Simulation summary

| Formula | Space group | System | Method | Remark | Result | experimental value |
|---|---|---|---|---|---|---|
| epsilon-CoSi | - | - | DFT-PBE | - | a 4.441 angstrom | a = 4.444 Å (B20) |
| hexagonal Ge<sub>3</sub>C(11-20) surface | P-6m2 | d<sub>slab</sub> = 5.4 Å | DFT-PBEsol | - | surface energy γ 0.34 J m⁻² | - |
| Ti2ZrCN2 | P3m1 | (11-20) surface, 6.2 Å film | DFT (r2SCAN) | doubtful: it includes the strain energy of another functional's geometry | surface energy γ 2.99 J m⁻² | - |
| cubic ordered Na<sub>0.75</sub>Li<sub>0.25</sub>H | Pm-3m | - | DFT (r2SCAN) | doubtful: the cell and its end members may not have kept one structure | alloy formation enthalpy from the Fm-3m parent compounds NaH and LiH 38.29 meV per atom | - |
| rhombohedral GaS | R3m | - | PBE+D3(BJ) | - | cell volume per atom 21.4 A^3/atom | GaS (P63/mmc): volume 21.57 Å³/atom (diffraction) |
| HfSnS2Se2 | Pm | sheet, 1 layer | PET-OMat-S+D3(BJ) (machine-learned potential) | - | cleavage energy E<sub>cl</sub> 0.34 J m⁻² | - |
| orthorhombic ordered Zr<sub>0.5</sub>Ti<sub>0.5</sub>Si<sub>2</sub> | Amm2 | - | DFT-PBEsol | - | a 3.610 angstrom; lattice parameter b 3.597 angstrom; c lattice constant 14.01 angstrom; mass per unit volume 4.591 g cm⁻³; average nearest-neighbor distance 2.529 angstrom; shortest interatomic distance d<sub>min</sub> 2.405 angstrom | - |
| Ga4TeSe2S | P3m1 | neutral Se vacancy (site 1 of 2), 32-atom cell, from the pure elements | MACE-MPA-0+D3(BJ) (machine-learned potential) | - | formation energy 3.00 eV | - |
| monoclinic ordered AlP<sub>0.5</sub>As<sub>0.5</sub> | C2 | - | DFT-PBE | - | Voigt–Reuss–Hill shear modulus 43.36 GPa; polycrystalline Young's modulus (Hill) 109.0 GPa | - |
| trigonal TiSnS<sub>3</sub>Se | P3m1 | As<sub>Se</sub> center, sublattice concentration 1/4 | PET-OMat-S+D3(BJ) (machine-learned potential) | - | substitutional energy 1.70 eV | - |
| B27 FeB(010) surface | - | d<sub>slab</sub> = 5.9 Å | DFT (r2SCAN) | doubtful: it includes the strain energy of another functional's geometry | surface energy γ 3.00 J m⁻² | - |
| CaCu5-type YNi<sub>5</sub> | - | - | DFT-PBE | - | density of states within about 0.4 eV of the Fermi energy 1.072 states/eV per atom; spin polarization around the Fermi energy -28.05 %; largest single-site spin moment (m<sub>max</sub>) 0.341 μB | - |
| trigonal Te | P3121 | (0001) surface, 10.0 Å film | DFT-PBE | - | average nearest-neighbor distance 2.807 angstrom; film thickness (nucleus to nucleus) 7.129 angstrom; shortest interatomic distance d<sub>min</sub> 2.724 angstrom | - |
| monoclinic TiGe<sub>2</sub>O<sub>6</sub>(001) surface | C2 | d<sub>slab</sub> = 5.8 Å | DFT-PBEsol | - | theoretical minimum direct energy gap 2.499 eV | - |
| Mg3SeTe2 | Imm2 | Li substituting for Mg (next to 1 Se and 3 Te), 1 in 15 | DFT-PBEsol | - | substitutional energy 1.20 eV | - |
| tetragonal KInTe<sub>2</sub>(101) surface | I4/mcm | d<sub>slab</sub> = 5.5 Å | DFT-PBEsol | - | theoretical energy gap 1.85 eV | - |
| ZrO2 | P42/nmc | Sc substituting for Zr, 1 in 8 | DFT-PBE | - | substitutional energy 2.66 eV | - |
| CuInP2Se6 | P-31c | - | PBE+D3(BJ) | - | theoretical minimum direct energy gap 0.178 eV | - |
| orthorhombic Cs<sub>2</sub>SnPbI<sub>6</sub> | Pmn2<sub>1</sub> | - | PET-OMat-S (machine-learned potential) | - | polycrystalline shear wave velocity 0.972 km s⁻¹; Debye temperature derived from elastic moduli 88.93 K | - |
| rhombohedral Y<sub>4</sub>CdAs<sub>4</sub>S(11-20) surface | R3m | d<sub>slab</sub> = 6.8 Å | DFT-PBE | - | average nearest-neighbor distance 2.684 angstrom; film thickness (nucleus to nucleus) 4.841 angstrom; shortest interatomic distance d<sub>min</sub> 2.541 angstrom | - |
| tetragonal FeCu | P4/mmm | - | DFT-PBE | - | density of states within about 0.4 eV of the Fermi energy 0.847 states/eV per atom; spin polarization around the Fermi energy -51.72 %; largest single-site spin moment (m<sub>max</sub>) 2.496 μB | Fe0.5Cu0.5 (alloy, Fm-3m): ordered moment 2.35 μB (for Fe, low-temperature saturation magnetization) |
| orthorhombic Cd<sub>2</sub>HgF<sub>6</sub>(100) surface | Immm | d<sub>slab</sub> = 5.8 Å | PBE+D3 | doubtful: it includes the strain energy of another functional's geometry | surface energy γ 0.87 J m⁻² | - |
| hcp Ir | P6<sub>3</sub>/mmc | neutral Ir<sub>i</sub> center, 36 atoms/cell | DFT (r2SCAN) | - | density of states within about 0.4 eV of the Fermi energy 1.096 states/eV per atom | - |
| Cr<sub>3</sub>CoS<sub>4</sub>Br<sub>4</sub> | - | nanosheet | DFT-PBE | - | VBM depth below vacuum 5.78 eV | - |
| beta-H<sub>2</sub>CdO<sub>2</sub> | - | nanosheet, 4L | PBEsol+D3(BJ) | - | electron affinity (EA) 2.45 eV | - |
| rutile GeO2 | P42/mnm | (001) surface, 5.8 Å film | HSE06@PBE | - | theoretical energy gap 3.89 eV | bulk GeO2 (rutile, P42/mnm): band gap 4.68 eV (10 K, optical absorption) |
| tetragonal Ti<sub>2</sub>Nb<sub>2</sub>C<sub>3</sub>N | I4/mmm | - | PET-MAD-S 1.6 (machine-learned potential) | - | formation energy per atom -1.10 eV atom⁻¹ | - |
| trigonal AuZnGa | P31m | In<sub>Au</sub> center (next to 6 Ga and 3 Zn), sublattice concentration 1/9 | optB88-vdW | - | density of states within about 0.4 eV of the Fermi energy 0.314 states/eV per atom | - |
| orthorhombic CoNiB | Fmmm | - | DFT-PBE | - | formation energy per atom -0.26 eV atom⁻¹ | - |
| tetragonal TiNiCu | I4mm | - | DFT-PBEsol | - | density of states within about 0.2 eV of the Fermi energy 0.495 states/eV per atom; Fermi velocity averaged over the Fermi surface 3.446 10⁵ m/s | - |
| rhombohedral Ni<sub>2</sub>Al<sub>5</sub> | R-3m | - | PET-OMat-S (machine-learned potential) | - | softest optical mode frequency at q = 0 (negative if unstable) 59.72 cm⁻¹ | - |
| trigonal ordered Cd<sub>0.5</sub>Mg<sub>0.5</sub>Te(11-20) surface | P3m1 | d<sub>slab</sub> = 11.4 Å | DFT-PBE | - | surface energy γ 0.23 J m⁻² | - |